First-principles data

rhombohedral In5Al2P4As3 (R3m), biaxially strained by +0.8% in the (0001) plane by PBEsol → volume 25 Å³ per atom
monoclinic Ti2TeSe5 (Pm) by r²SCAN+D3(BJ) → density of states within about 0.4 eV of the Fermi level 0.178 states/eV per atom, highest zone-centre vibration of the computed cell 329.5 cm⁻¹, energy of mixing from TiSe3 and TiTe3 in the P21/m structure 2.695 meV/atom
triclinic Ag2CuBiO4 (P1) by PBEsol → calculated band gap 0.0 eV
hexagonal Nb4Cu3 (P6/mmm) by HSE06 → density of states within about 0.2 eV of the Fermi level 0.698 states/eV per atom
orthorhombic Y2Ni2Si (Immm) by PBEsol → longitudinal speed of sound in a polycrystal 5.198 km/s, transverse speed of sound in a polycrystal 2.642 km/s, elastic Debye temperature 340.7 K
rhombohedral Cd3ZnSeTe3 (R3m) by PBEsol → electron effective mass 0.05 electron masses
trigonal HfTi2Ga3 (P-3m1) by PET-OMat-S (machine-learned potential) (remark: without LO-TO splitting) → highest zone-center phonon 229 cm⁻¹
WCo3Si4 (R3) by PBEsol → elastic constant C33 359.3 GPa, elastic constant C44 89.26 GPa, Poisson's ratio (Hill average) 0.308, longitudinal speed of sound in a polycrystal 6.415 km/s, transverse speed of sound in a polycrystal 3.378 km/s, elastic Debye temperature 494.1 K
MnCoSe2 (P-4m2) by rVV10 (remark: doubtful) → bulk modulus 33 GPa
Mg2AsPS6 (R3) by MACE-MPA-0+D3(BJ) (machine-learned potential) → formation energy -0.8 eV per atom
rhombohedral KRhF6 (R-3) by PBEsol (remark: without LO-TO splitting) → highest zone-center phonon 638 cm⁻¹
Si (Ia-3), -0.5% biaxial strain in the (111) plane by HSEsol → calculated band gap 0.0 eV; vs experimental value: unstrained Si (BC8, Ia-3): band gap = 0.03 eV (direct)
monoclinic MgSiO3 (C2/m), biaxially strained by +0.8% in the (001) plane by PET-OMAD-S+D3(BJ) (machine-learned potential) → volume 10 Å³ per atom; vs experimental value: unstrained MgSiO3 (Pbca): volume = 10.41 Å³/atom (diffraction)
monoclinic Ca2Sn3As (Cm) by r2SCAN → formation energy -0.6 eV per atom
RbAgH3 (I4/mmm) by HSE06 → elastic Debye temperature 201.3 K
Ag2PdS2 (Cmc21) by HSE06 (remark: doubtful: it relaxed to a cell whose proportions differ from the given one's by over 8%) → formation energy -0.3 eV per atom
hexagonal RbBrF2 (P63/mmc) by BEEF-vdW → formation energy -1.9 eV per atom
orthorhombic NbW3 (Immm), at p = 6 GPa by r2SCAN → lattice constant a 3.172 Å, lattice constant b 4.490 Å, lattice constant c 8.990 Å, density 16.72 g/cm³, mean distance to the nearest neighbour 2.736 Å, shortest distance from W to its first shell of neighbours 2.732 Å
low-pressure Mg3BN3, biaxially strained by +0.75% in the (0001) plane by r2SCAN → lowest optical phonon at the zone centre (negative if imaginary) 52.94 cm⁻¹
tetragonal CeCoGe3 (I4mm), +1% axial strain along [100] at fixed cross-section by r2SCAN (remark: without LO-TO splitting) → highest zone-center phonon 299 cm⁻¹
monoclinic CsRb2TlCl4 (P2/m) by HSE06 (remark: doubtful) → hole mass (harmonic mean over directions) 2.451 m_e
AgZr2Sn (I4/mmm) by PBEsol → density of states within about 0.2 eV of the Fermi level 0.808 states/eV per atom, mean Fermi velocity 3.771 10⁵ m/s, shear modulus (Hill average) 37.65 GPa, Young's modulus (Hill average) 102.1 GPa, elastic constant C11 156.9 GPa, elastic constant C12 84.48 GPa
rhombohedral Rb4SSe (R-3m) by RS-DDH → calculated smallest direct gap 3.892 eV
Ba2MgCdPt4In2 (C222) by HSE06 → density of states within about 0.4 eV of the Fermi level 0.407 states/eV per atom, shear modulus (Hill average) 20.36 GPa, Young's modulus (Hill average) 56.00 GPa, highest zone-centre vibration of the computed cell 243.9 cm⁻¹, energy of mixing from BaMgPt2In and BaCdPt2In in the I-4m2 structure -2.679 meV/atom, Poisson's ratio (Hill average) 0.375